Within r2SCAN, BaCu4Si2 (I4/mcm) is found to have a theoretical band gap of 0.00 eV.
MgGa2Br2Cl6 (P-3) was studied in HSE06, where its theoretical band gap equals 4.59 eV.
BaMn2Sb2 (I4/mmm) was studied in GW (G0W0 from r2SCAN), where its theoretical band gap equals 0.57 eV. When BaMn2Sb2 (I4/mmm) is measured, the band gap is 0.41 eV (tetragonal ThCr2Si2-type, four-probe electrical resistivity).
Within HSE06, Rb4BaPu3O12 (Im-3m) is found to have a theoretical band gap of 1.93 eV.
Within r2SCAN, Ir5Ge7 (I4mm) is found to have a theoretical band gap of 0.00 eV.
Within HSE06, C26H34O8 (P1) is found to have a theoretical band gap of 4.50 eV.
La3GaI3 (I4132) was studied in HSE06, where its theoretical band gap equals 0.00 eV.
Within HSE06, vanadyl difluoride (VOF2) (P1) is found to have a theoretical band gap of 2.41 eV.
Within HSE06, Ac2SeSF2 (P-3m1) is found to have a theoretical band gap of 3.16 eV.
Ni(H3PO4)2(H2PO4)2 (P-1) was studied in HSE06, where its theoretical band gap equals 6.10 eV.
Rb3H2I3 (P-1) was studied in r2SCAN+rVV10, where its theoretical band gap equals 4.37 eV.
Ag2(NO3)Br (Pnma) was studied in r2SCAN, where its theoretical band gap equals 2.07 eV.
Within r2SCAN+rVV10, K2Cu2HgBr6 (C2/m) is found to have a theoretical band gap of 0.39 eV.
La2Au3ZnSn4 (P-4m2) was studied in r2SCAN, where its theoretical band gap equals 0.00 eV.
Within HSE06, SrAg2FeF8 (P2/m) is found to have a theoretical band gap of 0.86 eV.
Within HSE06, EuGd4N5 (I4/mmm) is found to have a theoretical band gap of 0.00 eV.
KAmNb4O12 (Amm2) was studied in HSE06, where its theoretical band gap equals 2.62 eV.
Within r2SCAN+U, TbCdCr2O8 (I-4m2) (remark: 4f levels left out) is found to have a theoretical band gap of 0.00 eV.
Ge2Sb2Se5 (P-3m1) was studied in GW (G0W0 from r2SCAN), where its theoretical band gap equals 0.51 eV.
Within r2SCAN, LaSc2Zn (Immm) is found to have a theoretical band gap of 0.00 eV.
Within HSE06, LiBa2Ge3 (Fddd) is found to have a theoretical band gap of 0.24 eV.
Ni2SnTe3 (P-3m1) was studied in HSE06, where its theoretical band gap equals 0.00 eV.
Within HSE06, FeTc2F8 (P-1) is found to have a theoretical band gap of 2.14 eV.
NdTbCu2O2Te2 (P4mm) was studied in HSE06 (remark: 4f levels left out), where its theoretical band gap equals 2.12 eV.